First-principles data

1. rhombohedral Al4Br7 in R-3m, lattice parameters set to In4Br7 values: MS2 computed min. direct gap 2.733 eV
2. BaCdAsF in P4/nmm: DFT (r2SCAN) computed min. direct gap 1.306 eV
3. Cu2AlGaO4 in P-3m1, -3% biaxial strain in the (0001) plane, other dimensions held: GW (G0W0@PBEsol) computed min. direct gap 3.324 eV
4. monoclinic In2NbSbO8 in Cm: PBE0 computed min. direct gap 4.622 eV
5. trigonal InGaN2 in P3m1, +1.5% strain applied along the [1-100] axis: GW (G0W0@PBEsol) computed min. direct gap 0.932 eV [measured: In0.5Ga0.5N (alloy, wurtzite, P63mc): band gap 1.75 eV (film, 295 K, optical absorption)]
6. cubic zirconium oxide sulfide, +0.75% isotropic strain within the (001) plane: HSE06@PBE computed min. direct gap 4.483 eV
7. monoclinic zirconium triselenide in P21/m, +2% strain applied along the [010] axis: GFN1-xTB (tight binding) (remark: doubtful: the gap is so narrow that the bands may be crossed or inverted) computed min. direct gap 0.442 eV
8. tetragonal YInAlN3 in I4mm, under 10 GPa pressure: PBE0@PBE computed min. direct gap 2.849 eV
9. orthorhombic diniobium pentoxide in Pmmn: PBE0@PBE computed min. direct gap 5.511 eV [measured: Nb2O5 (orthorhombic, Pbam): band gap 3.5 eV]
10. zincblende boron monophosphide in F-43m: PBE0 computed min. direct gap 5.125 eV [measured: BP (F-43m): smallest direct gap 4.25 eV (film, photo- and electroreflectance)]
11. y-YPS, -2% strain applied along the [100] axis: HSE06@PBE computed min. direct gap 7.220 eV
12. tetragonal MgAg2SiS4 in I-4, +3% isotropic strain within the (001) plane: LAK computed min. direct gap 2.754 eV
13. β-tridymite SiO2 in P63/mmc, +2.4% biaxial strain in the (0001) plane: PBE0@PBE computed min. direct gap 7.730 eV [measured: unstrained SiO2 (P42/mnm): optical gap 8.75 eV (single crystal, 290 K, optical absorption threshold)]
14. GeSiP2 in P3m1, at 2 GPa: hybrid DFT (HSE06) computed min. direct gap 1.447 eV
15. monoclinic SnPbGeSiO8 in P2: HSEsol computed min. direct gap 2.554 eV
16. trigonal SiGe in P3m1: GFN1-xTB (tight binding) computed min. direct gap 0.498 eV